HSE06 hybrid DFT run on Lu2Cu2SeS3 (P3m1) finished: calculated direct band gap = 2.86 eV
HSE06 hybrid DFT run on RaLiF3 (P63/mmc) (remark: without LO-TO splitting) finished: highest optical phonon frequency at Γ = 576 cm^-1
r2SCAN meta-GGA run on Ti5Ge3 (P63/mcm) finished: E_f = -0.75 eV/atom [experimental value: formation enthalpy -558 kJ/mol (give or take 0.052, by the third law with an estimated entropy, at 298 K, by Knudsen effusion mass spectrometry)]
DFT (PBEsol) run on TlLi6Sb (R-3m) finished: lowest principal resistivity ρ_min at 300 K (phonon scattering only) = 25.24 μΩ-cm, resistivity anisotropy ρ_max/ρ_min = 1.04, electron-phonon resistivity at 77 K in the Ziman approximation = 4.54 μΩ-cm, phonon-limited TCR at 300 K = 0.37 % per K, electron mean free time in the Drude model at 300 K = 8.6 fs, plasma frequency (PBEsol) = 4.73 eV
r2SCAN meta-GGA run on PbB2O4 (Pbcn) finished: E_f = -2.24 eV/atom [experimental value: PbB2O4 (phase not stated): formation enthalpy -1550 kJ/mol]
DFT (PBEsol) run on AlY2Si3 (Imm2) finished: density = 4.15 g/cc, electronic DOS g(EF) = 0.46 per eV per atom
r2SCAN meta-GGA run on B33 PtHf finished: Drude plasma frequency calculated with r2SCAN = 4.06 eV, r2SCAN square-wire resistivity ρ (w = 8 nm, T = 300 K) = 23.2 μΩ-cm, ρph(77 K) from Ziman's formula with r2SCAN = 4.09 μΩ-cm, temperature coefficient of resistivity (TCR) due to electron-phonon scattering at 300 K, calculated with r2SCAN = 0.35 % per K, τ_Drude (300 K, r2SCAN) = 14.9 fs, resistivity anisotropy ρ_max/ρ_min = 2.04
r2SCAN meta-GGA run on Ca2HfTiO6 (P21/c) (remark: without LO-TO splitting) finished: highest optical phonon frequency at Γ = 802 cm^-1
r2SCAN meta-GGA run on Be6NbO10B (P2) finished: magnetic moment per atom = 0.00 μB per atom
r2SCAN meta-GGA run on SmLiP4O12 (C2/c) finished: maximum directional lattice thermal conductivity at 300 K from the Boltzmann transport equation with r2SCAN = 3.57 W/m-K, Λ50 at 300 K (phonon BTE, r2SCAN) = 35.3 nm, lattice contribution to the thermal conductivity at 300 K (directional average, single isotope per element, r2SCAN + BTE) = 3.25 W/m-K, four-phonon scattering fraction for heat-carrying modes at 300 K from the Boltzmann transport equation with r2SCAN = 13 %
r2SCAN+U run on manganese tetrafluoride (I-42d) finished: E_f = -2.41 eV/atom [experimental value: MnF4 (phase not stated): formation enthalpy -1108 kJ/mol, or -2.297 eV/atom (298 K)]
PBEsol with the coupling to phonons run on Co4ScLaB4 (P4/mmm) finished: γ = 9.22 mJ/(mol K²)
r2SCAN meta-GGA run on AlBeTi2B (Amm2) finished: energy above the convex hull of competing phases = 17 meV atom⁻¹
r2SCAN+rVV10 run on ordered Na0.5Li0.5I (Pmc21) finished: lowest optical phonon frequency at Γ = 19 cm^-1, ω_max(Γ) with LO–TO splitting = 323 cm^-1, mean polar phonon frequency = 135 cm^-1
r2SCAN meta-GGA run on RhSc2LuC4 (Immm) finished: ω_max(Γ) without LO-TO splitting = 1053 cm^-1, lowest optic-mode frequency ω_opt,min = 125 cm^-1, phonon ω_rms = 448 cm^-1
HSE06 hybrid DFT run on mercury indium sulfide (Fd-3m) finished: calculated direct band gap = 1.70 eV, calculated band gap with SOC = 1.42 eV [experimental value: smallest direct gap 1.75 eV (optical reflection), band gap 2.0 eV (spinel)]
HSE06 hybrid DFT run on ordered In0.5Ga0.5N (P3m1) finished: magnetic moment per atom = 0.00 μB per atom
r2SCAN+D4 run on wurtsalt ZrZnN2 finished: average volume per atom = 12.2 Å3/atom
a learned potential, harmonic, on a structure that the potential relaxed and DFT didn't run on Cs2CN2HCl (Pnma) finished: lowest zone-center optical phonon frequency (MLIP, imaginary shown as negative) = 7 cm^-1, MLIP highest zone-center phonon frequency without the non-analytical correction = 3445 cm^-1, lowest phonon frequency at cell-doubling wavevectors from a machine-learning potential (negative if imaginary) = 8 cm^-1, imaginary soft-mode frequency from an ML potential (most negative value, 0 if none) = 0 cm^-1, upper limit of the phonon spectrum predicted by an ML potential = 3446 cm^-1, average vibrational frequency calculated with a machine-learned force field = 515 cm^-1
r2SCAN meta-GGA run on InNi2Sb (P-6m2) finished: r2SCAN square-wire resistivity ρ (w = 8 nm, T = 300 K) = 13.1 μΩ-cm
r2SCAN meta-GGA run on MgCoB (Pnma) (remark: the magnetic order is undecided) finished: magnetic moment per atom = 0.00 μB per atom
HSE06 hybrid DFT run on NaLaO(OH)2 (P-1) finished: high-frequency dielectric constant = 2.98, lowest optical phonon frequency at Γ = -44 cm^-1, ω_max(Γ) with LO–TO splitting = 3784 cm^-1
r2SCAN meta-GGA run on Ru2Ca5Ge (I4/mcm) finished: density = 3.74 g/cc, energy above the convex hull of competing phases = 154 meV atom⁻¹, cohesive energy (E_coh) = 3.48 eV/atom, electronic DOS g(EF) = 0.51 per eV per atom
r2SCAN meta-GGA run on Ta2BC (Cmcm) finished: root-mean-square band velocity at EF = 6.02 10⁵ m/s